crystal; functional; remark; highest-frequency Γ mode without LO–TO splitting [cm⁻¹]; measured
NaCl-type LiI; optB86b-vdW; without LO-TO splitting; 151; LiI (Fm-3m): highest zone-centre phonon = 144 cm⁻¹ (film, far-infrared transmission)